Al3SbAs2 in I-4m2 was studied in PW91, where its V/N equals 25.5 Å³ per atom.
Within MACE-MPA-0 (machine-learned potential), trigonal Hf$_{3}$ZrNb$_{2}$N$_{6}$ in P$\bar{3}$m1 is found to have a lowest optical phonon frequency at Γ (imaginary shown as negative) of 62.72 1/cm.
MgZnSe2 in P3m1 (+2.25% uniaxial strain along [0001]) was studied in SevenNet-l3i5 (machine-learned potential), where its strain-induced change in total energy equals 2.824 meV per atom and its σ (uniaxial, tension positive) equals 1.612 GPa.
Within PBE+U, rhombohedral Mn$_{2}$Sb$_{3}$V$_{3}$O$_{14}$ in R$\bar{3}$m is found to have a magnetic moment per atom of 0.46 μB/atom.
trigonal ZrMoN$_{2}$ in P$\bar{3}$m1 was studied in DFT-PBEsol, where its cell parameter a equals 2.938 Å, its unit cell dimension c equals 5.810 Å, its theoretical density equals 8.229 g/cc and its average distance from each atom to its closest neighbor equals 2.207 Å.
rhombohedral CoAg in R$\bar{3}$m (magnetic moments reversed on every other (11$\bar{2}$0) plane) was studied in DFT-PBEsol, where its V/N equals 13.6 Å³ per atom.
Within DFT-r2SCAN, monoclinic K$_{6}$Si$_{2}$O$_{7}$ in P2$_{1}$/c (+3% biaxial strain parallel to (100)) is found to have a cell parameter a of 6.413 Å, a cell length b of 9.135 Å, a unit cell dimension c of 11.21 Å, a theoretical density of 2.534 g/cc, an average distance from each atom to its closest neighbor of 2.055 Å and a minimum first-shell coordination distance d$_{min}$ of O of 1.633 Å.
Within DFT-PBEsol, face-centered cubic tungsten is found to have a theoretical density of 19.12 g/cc, an average distance from each atom to its closest neighbor of 2.826 Å, a cell parameter a of 3.997 Å and a mean distance d$_{avg}$ of the 12 nearest atoms from the W site of 2.826 Å. Measurements on W (cubic, Im-3m) find a density of 19.3 g/cm³. Measurements on W (γ (fcc, A1), Fm-3m) find a = 4.13 Å (film, 298 K).
cubic PbHfO3 in Pm-3m was studied in HSEsol, where its theoretical bandgap energy equals 3.41 eV. In experiments on PbHfO3 (perovskite, Pbam), the band gap is 3.4 eV (optical measurement).
hexagonal tantalum carbide in P$\bar{6}$m2 (lattice parameters set to MoC values) was studied in MACE-MPA-0 (machine-learned potential), where its elastic modulus C$_{44}$ equals 108.7 GPa, its ν$_{VRH}$ equals 0.388, its longitudinal wave velocity of the polycrystalline aggregate equals 6.919 km/s, its v$_{t}$ (polycrystal) equals 2.962 km/s and its θ$_{D}$^el equals 458.3 K. Experimentally, unstrained TaC (NaCl type, Fm-3m) has a Debye temperature of 616 K (calorimetric). Experimentally, unstrained TaC (face centered cubic, Fm-3m) has a Poisson's ratio of 0.24.
Within WC, cubic lanthanum aluminate ([001], [110] shear strain component = +1.12%) is found to have an electron band mass of 0.53 m_e.
MgCdZn2O4 in Amm2 (+1.6% uniaxial strain along [010], other dimensions held) was studied in DFT-PBEsol, where its theoretical minimum direct band gap equals 0.644 eV.
rhombohedral Ba$_{4}$PdO$_{6}$ in R$\bar{3}$c was studied in DFT-PBE, where its V/N equals 17.8 Å³ per atom.
Within DFT-PBEsol, a sheet of Sn3V2O8 (+2.4% biaxial strain in its plane) is found to have an electron affinity χ of 3.53 eV.
Within DFT-PBE, YCo4B4 in P42/nmc is found to have a formation enthalpy of -0.51 eV atom⁻¹.
Within PET-OMat-S (machine-learned potential), tetragonal In$_{4}$PAs$_{3}$ in I$\bar{4}$2m (remark: without LO-TO splitting) is found to have a top zone-centre optical mode of 287 1/cm.
alpha-SnO in P4/nmm (+3% biaxial strain in the (001) plane) was studied in PBE+D3(BJ), where its theoretical bandgap energy equals 0.42 eV. When unstrained SnO (P4/nmm) is measured, the band gap is 0.7 eV.
Co3Ni3Sn4TeS3 in Cm (-0.8% uniaxial strain along [010]) was studied in DFT-PBEsol, where its maximum first-shell Sn–neighbour separation r$_{max}$ equals 3.290 Å and its average lateral strain equals 0.211 %.
Within rev-vdW-DF2, trigonal tellurium in P3$_{2}$21 is found to have a V/N of 35.5 Å³ per atom.
Within DFT-PBE, cubic HgAg$_{3}$ in Pm$\bar{3}$m is found to have a density of electronic states g(E) within roughly 0.2 eV on either side of the Fermi level of 0.268 states/eV per atom and an average Fermi velocity of 12.93 10⁵ m/s.
TaNbCN in R3m was studied in DFT-PBEsol, where its ρλ perpendicular to the c-axis equals 6.786 10⁻¹⁶ Ω m² and its ρ$_{0}$ × λ (∥ c) equals 17.56 10⁻¹⁶ Ω m².
Within DFT-PBE, orthorhombic Ga$_{4}$PAs$_{3}$ in Amm2 (+2.4% uniaxial deformation along [100]) (remark: doubtful: the gap is so narrow that the bands may be inverted) is found to have an electron band mass of 0.02 m_e. When GaP0.25As0.75 (alloy, F-43m) is measured, the electron mass is 0.15 m_e (5.7e+18 carriers per cm³, 300 K, n-type, reflectivity and Faraday rotation).
orthorhombic titanium monosilicide in Cmmm (-0.8% uniaxial deformation along [001]) was studied in DFT-PBE, where its V/N equals 14.6 Å³ per atom.
Within DFT-PBEsol, hexagonal CaCdAsCl in P$\bar{6}$m2 (remark: doubtful) is found to have a polycrystalline shear modulus in the Voigt-Reuss-Hill approximation of 13.18 GPa, a Young's modulus (Voigt–Reuss–Hill average) of 35.80 GPa, an elastic modulus C$_{11}$ of 69.04 GPa, an elastic modulus C$_{12}$ of 53.09 GPa, an elastic modulus C$_{13}$ of 10.42 GPa and an elastic modulus C$_{33}$ of 94.34 GPa.